Simulation summary

At the GFN1-xTB (tight binding) level, ordered AlP0.5As0.5 (Pmn21, no. 31) (remark: without LO-TO splitting) shows a highest optical phonon frequency at Γ of 401 cm^-1.

According to PET-OMAD-S (machine-learned potential), Ti2NCl (P-6m2, no. 187) (remark: without LO-TO splitting) has a highest optical phonon frequency at Γ of 487 cm^-1.

According to MACE-MPA-0 (machine-learned potential), RbO4I (F-43m, no. 216) (remark: without LO-TO splitting) has a highest optical phonon frequency at Γ of 807 cm^-1. Experimentally, RbO4I (I41/a) has a highest zone-centre phonon of 853.3 cm⁻¹ (powder, 293 K, Raman).

According to PBEsol, Zn2MgCd3O6 (P31m, no. 157) (uniaxial [11-20] strain of -0.5%) (remark: without LO-TO splitting) has a highest optical phonon frequency at Γ of 543 cm^-1.

At the PBEsol level, zinc-blende indium phosphide (+2% equibiaxial strain in (001)) (remark: without LO-TO splitting) shows a highest optical phonon frequency at Γ of 293 cm^-1. In the lab, unstrained InP (zinc blende (B3), F-43m) shows a highest zone-centre phonon of 306.9 cm⁻¹ (confocal micro-Raman).

At the GFN1-xTB (tight binding) level, Ge9C (Imm2, no. 44) (remark: without LO-TO splitting) shows a highest optical phonon frequency at Γ of 478 cm^-1.

According to SevenNet-0 (machine-learned potential), hexagonal close-packed palladium (remark: without LO-TO splitting) has a highest optical phonon frequency at Γ of 167 cm^-1.

According to MACE-MPA-0 (machine-learned potential), SnCdZn2O4 (Pm) (remark: without LO-TO splitting) has a highest optical phonon frequency at Γ of 514 cm^-1.

According to PET-OMat-S (machine-learned potential), barium monogermanide (BaGe) (Cmcm, no. 63) (remark: without LO-TO splitting) has a highest optical phonon frequency at Γ of 179 cm^-1.

According to PET-OMAD-S (machine-learned potential), MoZrN2 (P-6m2, no. 187) (remark: without LO-TO splitting) has a highest optical phonon frequency at Γ of 575 cm^-1.

At the PBEsol level, Zn2CdMg3Te6 (P3m1, no. 156) (remark: without LO-TO splitting) shows a highest optical phonon frequency at Γ of 284 cm^-1.

According to PBEsol, GaAlN2 (Pmn21) (at 6 GPa) (remark: without LO-TO splitting) has a highest optical phonon frequency at Γ of 741 cm^-1.

At the PET-MAD-S 1.6 (machine-learned potential) level, MoNbN2 (P4/mmm) (remark: without LO-TO splitting) shows a highest optical phonon frequency at Γ of 367 cm^-1.

At the PET-OMat-S (machine-learned potential) level, V3Ta3Sb2 (Pmm2, no. 25) (remark: without LO-TO splitting) shows a highest optical phonon frequency at Γ of 250 cm^-1.

At the r²SCAN level, HgNa4Sb2 (R-3m, no. 166) (remark: without LO-TO splitting) shows a highest optical phonon frequency at Γ of 189 cm^-1.

At the MACE-MPA-0 (machine-learned potential) level, AlYLa2O6 (Fm-3m, no. 225) (remark: without LO-TO splitting) shows a highest optical phonon frequency at Γ of 785 cm^-1.